LAK predicts that triiron silicide [Pm-3m, #221] has a density of states within about 0.2 eV of the Fermi level of 0.331 states/eV per atom, a mean Fermi velocity of 6.034 10⁵ m/s, a spin polarisation near the Fermi level of 2.44 % and a largest spin moment on one atom of 2.814 μB. When Fe3Si (Fm-3m) is measured, the ordered moment is 1.2 μB (for Fe).